Simulation summary

[GFN1-xTB (tight binding)] Ru (Im-3m): cell volume per atom = 15 Å^3/atom; vs experimental value: Ru (P63/mmc): volume 13.55 Å³/atom (diffraction)
[GFN1-xTB (tight binding)] 4H-silicon carbide, -0.5% [0001] uniaxial strain: computed band gap = 2.4 eV; vs experimental value: unstrained SiC (4H, P63mc): band gap 3.3 eV (indirect)
[BLYP] rock-salt ScS (Fm-3m): cell volume per atom = 19 Å^3/atom; vs experimental value: volume 17.23 Å³/atom (diffraction)
[PBEsol] In2TeS (Fmmm), -1% biaxial strain in the (001) plane: cell volume per atom = 28 Å^3/atom
[PBEsol] corundum-type lutetium sulfide: directionally averaged hole effective mass (harmonic mean) = 0.495 m_e
[LDA] zirconium molybdate, two-dimensional structure: ionization potential = 8.9 eV
[PET-OMat-S (machine-learned potential)] BaPI (Cc), (010)-plane biaxial strain: +0.8%: energy relative to the unstrained structure = 0.561 meV atom⁻¹, average in-plane normal stress (+ tensile, − compressive) = 0.310 GPa
[spline MEAM (force field)] silicon-XII (remark: doubtful): cell volume per atom = 17 Å^3/atom; vs experimental value: Si (Fd-3m): volume 20.02 Å³/atom (298 K, diffraction)
[PBE] FeB-type titanium monosilicide (Pnma): cell volume per atom = 15 Å^3/atom
[PBE] TiHfAs2Br2, two-dimensional structure, under an in-plane biaxial strain of +4% (remark: doubtful): ionization potential = 5.5 eV
[WC] niobium(V) oxide (Cmmm), +1.2% [100] uniaxial strain: computed band gap = 1.3 eV; vs experimental value: unstrained Nb2O5 (U3O8 type): band gap 3.3 eV
[PBEsol] Sr2ZrPbO6 (Amm2): E_form = -2.5 eV/atom
[PBEsol] MoTa (Cmmm), [100], [010] shear strain component = +2.4%: computed band gap = 0.0 eV
[HSE03] TaSbO5 (Pmmm): computed band gap = 2.0 eV
[PBE] RhLaSi3 (I4mm), [100], [001] shear strain component = +3.6% (remark: without LO-TO splitting): highest-frequency Γ mode without LO–TO splitting = 356 cm-1
[AM05] Hf4CN3 (C2/m), ordered, space group C2/m, 46% unlike pairs: computed band gap = 0.0 eV
[PBEsol] YBaCuFeO5 (P4mm): cell volume per atom = 12 Å^3/atom
[r2SCAN] L10 CuAu, (001)-plane biaxial strain: -1%: lowest Γ-point phonon frequency excluding acoustic modes (imaginary reported as negative) = 132.1 cm-1
[rigid-ion Morse (force field)] GeSi2O6 (C2): cell volume per atom = 14 Å^3/atom
[PBEsol] ZrHf4Se10, two-dimensional structure: electron affinity = 5.1 eV
[PET-OMat-S (machine-learned potential)] NiPdPtFe3 (Pmm2): bulk elastic modulus = 97 GPa
[PBEsol] titanium nitride: E_form = -2.0 eV/atom; vs experimental value: formation enthalpy -336.4 kJ/mol (298 K)
[MS2] CrCl3, sheet, +1.5% biaxial strain in its plane: ionization potential = 7.3 eV
[PBE+D3(BJ)] MoWS3Se (Cm), (100)-plane biaxial strain: +1.5%: distance from W to its farthest first-shell neighbor = 2.535 angstrom, strain perpendicular to the (100) plane = -0.780 %
[RPBE] Be2CuZnAl2 (Pm): mean density of states in a window of roughly ±0.4 eV centred on EF = 0.246 states/eV per atom
[r2SCAN] MnSbSe2I (C2/m), ferromagnetic (001) sheets with alternating magnetization: largest local spin magnetic moment μ_spin = 4.418 μ_B
[RPBE+D3] Bi2KRbO4 (C2): computed band gap = 2.1 eV
[PBE+D3] Al2Se2Te (R-3m): cell volume per atom = 24 Å^3/atom
[PET-OMat-S (machine-learned potential)] WTaN2 (Pmm2), (010)-plane biaxial strain: +2%: cell volume per atom = 11 Å^3/atom
[HSE06] quicklime: computed band gap = 5.3 eV; vs experimental value: band gap 6.9 eV (direct, optical)
[PBEsol] Sn2ZnNi (P-3m1), -1.5% biaxial strain in (11-20), no Poisson relaxation: average nearest-neighbor distance ⟨dNN⟩ = 2.524 angstrom, shortest Zn–neighbor distance in the first coordination shell = 2.452 angstrom, distance from Zn to its farthest first-shell neighbor = 2.776 angstrom
[rev-vdW-DF2] ZnPb2O3 (P4mm): E_form = -1.2 eV/atom